Formula & Space group & Functional & Volume [Å³/atom] & experiment \\
\hline
ScAlCO & P63mc & r2SCAN+rVV10 & 11.5 & ScAlCO (R-3m): volume 11.55 Å³/atom (293 K, diffraction) \\
nickel tin telluride Ni$_{13}$Sn$_3$Te$_2$ & I4/mmm & r2SCAN & 13.2 & - \\
Lu$_2$MgOs intermetallic & Fm-3m & r2SCAN+rVV10 & 20.2 & - \\
Ac$_3$Sn intermetallic & Pm-3m & PBE & 37.7 & - \\